compound & symmetry & system & method & remark & highest-frequency Γ mode without LO–TO splitting [cm⁻¹] & experiment \\
\hline
ScLiS2 & P3m1 & - & r2SCAN & without LO-TO splitting & 413 & - \\
Sn$_2$Ge$_3$S$_2$Se$_3$ & R3m & at 0.5 GPa & PBEsol & without LO-TO splitting & 241 & - \\
Cr3Rh & Pm-3m & - & PET-OMat-S (machine-learned potential) & without LO-TO splitting & 305 & - \\
Zn$_5$Mg$_2$S$_7$ & R3m & - & r2SCAN & without LO-TO splitting & 412 & - \\
Ni$_4$CaO$_8$ & R-3m & -0.5% uniaxial strain along [0001] & PET-OMat-S (machine-learned potential) & without LO-TO splitting & 619 & - \\
Al$_8$YSc$_3$ & P3m1 & - & PET-OMat-S (machine-learned potential) & without LO-TO splitting & 431 & - \\
Ag2CdSiSe4 & I-42m & - & PET-OMAD-S (machine-learned potential) & without LO-TO splitting & 397 & - \\
SnZnKRb & P2$_1$/m & +3.6% biaxial strain in the (001) plane & LDA & without LO-TO splitting & 240 & - \\
Zn$_3$Hg$_2$Se$_4$Te & R3m & - & BEEF-vdW & without LO-TO splitting & 209 & - \\
C2H3AgClN & P21/m & at 4.5 GPa & PET-OMat-S+D3(BJ) (machine-learned potential) & without LO-TO splitting & 3068 & - \\
CsKRb2Ag4Te4 & I4mm & - & r2SCAN & without LO-TO splitting & 128 & - \\
AlGaCu & F-43m & - & SevenNet-0 (machine-learned potential) & without LO-TO splitting & 242 & - \\
FeNdSi$_3$ & I4mm & - & SevenNet-0 (machine-learned potential) & without LO-TO splitting & 331 & - \\
Ga$_3$InP$_2$As$_2$ & P3m1 & at 2 GPa & LDA & without LO-TO splitting & 382 & - \\
ordered In$_{0.5}$Ga$_{0.5}$Se & Pmn2$_1$ & - & LDA & without LO-TO splitting & 270 & - \\
1T-platinum disulphide & P-3m1 & -3% biaxial strain in the (10-10) plane & SevenNet-l3i5+D3(BJ) (machine-learned potential) & without LO-TO splitting & 315 & PtS2 (P-3m1): highest zone-centre phonon 343 cm⁻¹ (film, Raman) \\
PbGeSi$_4$ & Cm & - & PBEsol & without LO-TO splitting & 493 & - \\
monoclinic gallium sesquiselenide & - & -0.8% biaxial strain in the (001) plane & r2SCAN & without LO-TO splitting & 286 & - \\
YCuGe & P6$_3$mc & - & r2SCAN & doubtful; without LO-TO splitting & 241 & - \\
ordered Hg$_{0.25}$Cd$_{0.75}$Te & Amm2 & on the lattice of HgZn3Te4 & LDA+SOC & without LO-TO splitting & 210 & - \\
L10 NiFe & P4/mmm & +1.5% biaxial strain in the (110) plane & r2SCAN & without LO-TO splitting & 299 & - \\
CuNi3In4 & Im-3m & - & HSE12 & without LO-TO splitting & 199 & - \\
Ir$_2$ZnTe$_4$ & Fd-3m & - & PBEsol & without LO-TO splitting & 210 & - \\
Ba3Tl2O5Se & P4/mmm & - & r2SCAN & without LO-TO splitting & 587 & - \\
wurtzite ZnO & P63mc & +0.5% uniaxial strain along [1-100] & rigid-ion Morse (force field) & without LO-TO splitting & 657 & ZnO (P63mc): highest zone-centre phonon 552 cm⁻¹ (the silent B1 mode, at 10 K, by inelastic neutron scattering, on a single crystal) \\
magnesium orthogermanate & Imma & at 4 GPa & r2SCAN & without LO-TO splitting & 820 & Mg2GeO4 (Fd-3m) at ambient pressure: highest zone-centre phonon 777 cm⁻¹ (powder, Raman) \\
Al$_3$P$_2$As & P3m1 & - & PBEsol & without LO-TO splitting & 435 & - \\
Cu$_3$TlO$_2$ & P2 & - & r2SCAN & without LO-TO splitting & 732 & - \\
CoNiAg4 & P4/mmm & - & HSE06 & doubtful; without LO-TO splitting & 187 & - \\
VTaGe4 & C2/m & at 20 GPa & PBEsol & without LO-TO splitting & 306 & - \\
SnTi$_3$ & Pm-3n & - & HSE06 & without LO-TO splitting & 348 & - \\
Ga$_2$Ni$_2$RuCuTa$_2$ & C222 & - & r2SCAN & without LO-TO splitting & 248 & - \\